Calculated properties

## c-Zr3N4 (space group I-43d), +1% biaxial strain in the (001) plane
PET-OMat-S (machine-learned potential) results
average volume per atom: 11.3 A^3/atom
observed: unstrained Zr3N4 (I-43d): volume = 10.94 Å³/atom (diffraction)

## Cs₄KCuO₂S (space group P4/mmm)
MACE-MPA-0+D3(BJ) (machine-learned potential) results
lowest ω_opt(Γ) (< 0 if imaginary): 11.97 cm⁻¹

## ScInS2 (space group P63/mmc)
N12 results
average volume per atom: 21.5 A^3/atom

## BaSr2Zn (space group P4/mmm)
PBEsol results
average volume per atom: 40.7 A^3/atom

## AlGa₄Sb₂As₃ (space group Cm)
PBEsol results
average volume per atom: 24.9 A^3/atom

## Pt4Pd3In (space group I4/mmm)
PBEsol results
lowest ω_opt(Γ) (< 0 if imaginary): 73.63 cm⁻¹

## Sc2N (space group P63mc)
r²SCAN+D3(BJ)-ATM results
formation enthalpy: -1.46 eV per atom

## Mg₃AgAl₃Ge₂ (space group P-62m)
PBEsol results
average volume per atom: 18.1 A^3/atom

## MgZr₃ (space group I4/mmm)
r2SCAN results
lowest ω_opt(Γ) (< 0 if imaginary): 104.8 cm⁻¹
phonon contribution to the basal-plane electrical resistivity at 300 K: 67.72 μΩ-cm
phonon resistivity ρ_ph parallel to c at T = 300 K: 66.61 μΩ-cm
e-ph coupling constant: 0.296
mean free path of electrons at 300 K: 4.479 nm

## LaAgAuSi₂ (space group F222)
HSE06 results
density of states within about 0.4 eV of the Fermi energy: 0.203 states/eV per atom
frequency of the highest optical mode at Γ in the computed cell: 426.7 cm⁻¹
mixing enthalpy with respect to I4/mmm LaAg₂Si₂ and I4/mmm LaAu₂Si₂: -13.19 meV per atom

## Ba₂Lu₂O₅ (space group P4/mmm), at 4 GPa
PBEsol results
lowest ω_opt(Γ) (< 0 if imaginary): 24.93 cm⁻¹
one-third of the trace of the high-frequency dielectric tensor: 4.518
mean long-wavelength refractive index: 2.126
optical anisotropy Δn (n_e − n_o): 0.039

## BaGaPO (space group P3m1)
GW (G₀W₀@r²SCAN) results
computed minimum direct band gap: 2.764 eV

## BaMgZn (space group P4/nmm), on the lattice of BaMgAu
r2SCAN results
phonon contribution to the basal-plane electrical resistivity at 300 K: 22.86 μΩ-cm
e-ph coupling constant: 0.484
mean free path of electrons at 300 K: 6.079 nm

## Ta₂WO₈ (space group Cm), +2.25% (001) biaxial strain
PBEsol results
remark: without LO-TO splitting
highest Γ-point phonon frequency: 887 cm⁻¹

## magnesium orthogermanate (space group Fd-3m)
HSE06 results
average volume per atom: 10.0 A^3/atom
observed: volume = 10.01 Å³/atom (diffraction)

## Co₇Al (space group Fm-3m)
r2SCAN results
remark: without LO-TO splitting
highest Γ-point phonon frequency: 379 cm⁻¹

## SnPb3S3Se (space group Pmmm)
r²SCAN+SOC results
remark: doubtful: the cell and its end members may not have kept one structure
mixing enthalpy with respect to Pmmm Pb₄S₃Se and Pmmm Sn₄S₃Se: 0.752 meV per atom

## PbSc₂HfO₆ (space group R3)
PBEsol results
Voigt–Reuss–Hill shear modulus: 62.66 GPa
Young's modulus E in the Hill approximation: 165.2 GPa
second-order elastic constant C11: 270.6 GPa
second-order elastic constant C12: 138.6 GPa
second-order elastic constant C13: 94.20 GPa

## Sr₃Al₂As₃P (space group C2), uniaxial ε_[100] = +2.4%, ε_⊥ = 0
PET-OMat-S (machine-learned potential) results
remark: without LO-TO splitting
highest Γ-point phonon frequency: 372 cm⁻¹

## aluminum arsenate (space group I-4)
r2SCAN results
density: 2.806 g/cm3
nearest-neighbor distance averaged over all atoms: 1.693 Å
lattice parameter a: 5.093 Å
unit cell dimension c: 7.570 Å
⟨d⟩ from the As site to its 4 NNs: 1.682 Å
observed: AlAsO4 (trigonal, P3121): density = 3.25 g/cm³ (298 K)

## La₂Mn₂O₃Te₂ (space group I4/mmm), -1.6% (100) biaxial strain
r2SCAN results
lowest ω_opt(Γ) (< 0 if imaginary): 62.70 cm⁻¹

## Y₂AlInCl₈ (space group P-1)
r²SCAN+rVV10 results
lowest ω_opt(Γ) (< 0 if imaginary): -105.3 cm⁻¹

## ReAlGe (space group P4/nmm)
AM05 results
remark: doubtful: it includes the strain energy of another functional's geometry
formation enthalpy: -0.26 eV per atom

## RhPt₂Sn (space group P4/mmm), uniaxial [110] strain of +2.4%
optB88-vdW results
computed electronic band gap: 0.00 eV

## SrLaAgIn (space group F-43m)
HSE06 results
density of states within about 0.2 eV of the Fermi energy: 0.647 states/eV per atom
mean Fermi speed: 4.402 10⁵ m/s
Voigt–Reuss–Hill shear modulus: 19.00 GPa
Young's modulus E in the Hill approximation: 49.16 GPa
second-order elastic constant C11: 54.20 GPa
second-order elastic constant C12: 32.51 GPa

## RuAu₃ (space group Cmmm), fixed RuRh₃ cell
PET-MAD-S 1.6 (machine-learned potential) results
lowest ω_opt(Γ) (< 0 if imaginary): 109.1 cm⁻¹

## RbMgSbI₆ (space group P312), at 8 GPa
vdW-DF-C09 results
computed minimum direct band gap: 2.036 eV

## Zr₃TiP₂Te₄ (space group Pm)
rVV10 results
formation enthalpy: -1.00 eV per atom

## 2H-YCuO2 (space group P63/mmc), -1.6% biaxial strain in the (10-10) plane
r2SCAN results
elastic strain energy: 6.975 meV per atom
mean biaxial stress (tension positive): -4.445 GPa

## InAlPSb (space group R3m), uniaxial ε_[1-100] = +2.4%, ε_⊥ = 0
PBEsol results
remark: doubtful: differences from other cells or methods may come from unequal k-meshes, smearings or other settings
lowest ω_opt(Γ) (< 0 if imaginary): 31.45 cm⁻¹

## RbTlSe (space group R3m), fixed RbTlS cell
MS0 results
computed minimum direct band gap: 1.786 eV

## ReAg₈ (space group I4/mmm), fixed RePt₈ cell
PBEsol results
lowest ω_opt(Γ) (< 0 if imaginary): 118.8 cm⁻¹